## rhombohedral SnCd2GeO6 (R3, #146), in the unit cell of Cu2SnGeO6
PET-OMat-S (machine-learned potential) results
remark: without LO-TO splitting
highest zone-center phonon: 817 cm⁻¹

## tetragonal Al2ScLaO6 (I-42m, #121)
GGA-PBEsol results
calculated smallest direct gap: 3.114 eV

## Ge2SbAsTe5 (P3m1), -1.5% biaxial strain in the (0001) plane
rev-vdW-DF2 results
energy relative to the unstrained cell: 3.451 meV/atom
mean in-plane stress, positive in tension: -1.287 GPa

## Fe2CoNi (P4/mmm), +0.5% biaxial strain in the (001) plane
MACE-MPA-0 (machine-learned potential) results
volume: 12 Å³ per atom

## W3Mo2 (C2/m), +1.6% biaxial strain in the (001) plane
GGA-PBEsol results
density of states within about 0.2 eV of the Fermi level: 0.533 states/eV per atom
energy relative to the unstrained cell: 13.13 meV/atom
mean in-plane stress, positive in tension: 8.258 GPa

## rhombohedral ordered InP0.75As0.25 (R-3m, #166), biaxial ε∥ = -0.8%, (10-10) plane
GGA-PBEsol results
calculated band gap: 0.0 eV

## orthorhombic Al4Bi2O9 (Pbam, #55), biaxial ε∥ = +1%, (001) plane
GGA-PBEsol results
lattice constant a: 7.769 Å
lattice constant b: 8.233 Å
lattice constant c: 5.681 Å
density: 6.123 g/cm³
mean distance to the nearest neighbour: 1.861 Å
shortest distance from Al to its first shell of neighbours: 1.751 Å
measured: Al4Bi2O9 (Pbam): a = 7.72, b = 8.108, c = 5.703 Å (rotating-crystal X-ray diffraction, on the paper's own axes); unstrained Al4Bi2O9 (Pbam): density = 6.12 g/cm³

## Mg2TiSiO6 (R3)
SevenNet-0+D3(BJ) (machine-learned potential) results
elastic constant C44: 79.19 GPa
Poisson's ratio (Hill average): 0.284
longitudinal speed of sound in a polycrystal: 8.745 km/s
transverse speed of sound in a polycrystal: 4.802 km/s
elastic Debye temperature: 751.4 K

## ZnCdNi4O8 (F-43m), spins ferromagnetic
GGA-PBEsol results
lattice constant a: 8.310 Å
density: 6.256 g/cm³
mean distance to the nearest neighbour: 1.954 Å

## rhombohedral ordered SnS1.75Se0.25 (R3m, #160), -2% [0001] uniaxial strain
GGA-PBE results
lattice constant a: 7.562 Å
lattice constant c: 17.86 Å
density: 4.382 g/cm³
mean distance to the nearest neighbour: 2.605 Å
shortest distance from S to its first shell of neighbours: 2.588 Å
longest distance from S to its first shell of neighbours: 2.615 Å

## Al4Se3S (Cm)
PET-OMat-S+D3(BJ) (machine-learned potential) results
lowest optical phonon at the zone centre (negative if imaginary): 48.76 cm⁻¹

## simple cubic Ge (Pm-3m, #221)
GGA-PBEsol results
volume: 19 Å³ per atom
measured: Ge (Fd-3m): volume = 22.64 Å³/atom (298 K, diffraction)

## O3-type NaCrS2 (R-3m), -2% biaxial strain in the (0001) plane
B3LYP results
largest spin moment on one atom: 3.009 μB
measured: unstrained NaCrS2 (R-3m): ordered moment = 2.48 μB (for Cr, powder neutron diffraction)

## hexagonal BiAuS2 (P-6m2, #187)
GGA-PBE results
hole mass (harmonic mean over directions): 0.486 m_e

## orthorhombic K2Se3 (Cmc21, #36), biaxial ε∥ = -1%, (010) plane
GGA-PBE results
electron effective mass: 0.54 electron masses

## Zr2CSn MAX phase
GGA-PBEsol results
density of states within about 0.2 eV of the Fermi level: 0.400 states/eV per atom

## cubic GaAs, +2% [111] uniaxial strain
GGA-PBEsol results
remark: without LO-TO splitting
highest zone-center phonon: 261 cm⁻¹
measured: unstrained GaAs (F-43m): highest zone-centre phonon = 268.2 cm⁻¹ (far-infrared ellipsometry)

## monoclinic In7P5As2 (C2, #5), ordered C2 structure with 52% unlike-atom pairs
SCAN results
remark: doubtful: it includes the strain energy of another functional's geometry
formation energy: -0.3 eV per atom

## Si2CGe (Cm), +2% uniaxial strain along [100]
r²SCAN results
volume: 15 Å³ per atom

## orthorhombic ordered Ta0.5Nb0.5 (Cmmm, #65)
r²SCAN results
volume: 18 Å³ per atom

## monoclinic SiO2 (C2/c, #15)
GGA-PBE results
remark: doubtful
hole mass (harmonic mean over directions): 2.604 m_e

## trigonal Sn2AuPd3 (P-3m1, #164), -1% [1-100] uniaxial strain
PW91 results
volume: 18 Å³ per atom

## rhombohedral ordered PbTe0.5S0.5 (R-3m, #166), -1% [11-20] uniaxial strain
GGA-PBEsol results
mean transverse strain: 0.334 %

## GeSnO3 (Pm-3m)
GGA-PBE results
calculated band gap: 1.5 eV